Computed values

formula  symmetry  theory  V/N [Å^3/atom]  lab value
D03-ordered triiron aluminide  -  r2SCANh  12  -
LuMnO$_3$ (lutetium manganite)  P6$_3$cm, No. 185  RPBE  12  volume = 11.96 Å³/atom (293 K, diffraction)
Ag$_2$MoI$_4$O$_{14}$  C2/c, No. 15  PBEsol  14  volume = 14.80 Å³/atom (293 K, diffraction)
orthorhombic perovskite strontium metaplumbate  -  optB88-vdW  15  volume = 14.54 Å³/atom (diffraction)
B1 rubidium bromide  -  optB86b-vdW  40  volume = 40.65 Å³/atom (diffraction)
alpha-manganous sulfide  Fm$\bar{3}$m, No. 225  SCAN  17  volume = 17.82 Å³/atom (diffraction)
Ba$_2$ZnWO$_6$ (barium zinc tungstate)  Fm$\bar{3}$m, No. 225  revTPSS  13  volume = 13.37 Å³/atom (diffraction)
Ta$_5$Ge$_3$  I4/mcm, No. 140  PET-MAD (a learned potential that was trained on r2SCAN), at its own relaxed structure and not DFT's  17  -
alpha-silver gallate  -  rev-vdW-DF2  12  AgGaO2 (Pna21): volume = 13.59 Å³/atom (293 K, diffraction)
PtSe$_2$ (platinum(IV) selenide)  P$\bar{3}$m1, No. 164  MS2  24  volume = 20.18 Å³/atom (diffraction)
orthorhombic europic fluoride  -  HSE06  13  volume = 12.74 Å³/atom (diffraction)
CrB-type nickel monoboride  -  B3LYP  8  volume = 8.02 Å³/atom (diffraction)
rock salt yttrium monosulphide  Fm$\bar{3}$m, No. 225  r2SCAN0  21  volume = 20.65 Å³/atom (diffraction)
tetragonal lanthanum carbide  I4/mmm, No. 139  PET-MAD (a learned potential that was trained on r2SCAN), at its own relaxed structure and not DFT's  17  volume = 16.95 Å³/atom (diffraction)
KB$_3$O$_5$ (potassium triborate)  P2$_1$/c, No. 14  r2SCAN+D4  12  -
Bi$_2$Ge$_3$O$_9$  P6$_3$/m, No. 176  PBE+D3  15  volume = 14.86 Å³/atom (diffraction)
jeppeite (potassium hexatitanate)  -  PBE  13  volume = 12.73 Å³/atom (diffraction)
α-NiS  P63/mmc  RPBE  14  volume = 13.71 Å³/atom (300 K, diffraction)
alpha-GeTe  R3m  LAK  33  GeTe (Fm-3m): volume = 26.81 Å³/atom (diffraction)
Y$_5$Sn$_3$  P6$_3$/mcm, No. 193  r2SCAN+D3  28  volume = 28.03 Å³/atom (diffraction)
A15 vanadium-gallium  Pm$\bar{3}$n, No. 223  PBE  14  -
YCd$_4$O(BO$_3$)$_3$  Cm, No. 8  MS2  12  volume = 11.94 Å³/atom (293 K, diffraction)
chalcopyrite magnesium silicon diphosphide  -  HSEsol  20  volume = 20.65 Å³/atom (diffraction)
defect chalcopyrite cadmium gallium sulfide  I$\bar{4}$, No. 82  HSE06  23  volume = 22.37 Å³/atom (diffraction)